Calculated properties

formula	space group	theory	average volume per atom [Å3/atom]	observed
monoclinic ordered Ga0.75Al0.25P0.5As0.5	Pm, No. 6	optB88-vdW	22	-
HfSiO4	I41/amd	DFT-LDA	10	volume 10.73 Å³/atom (diffraction)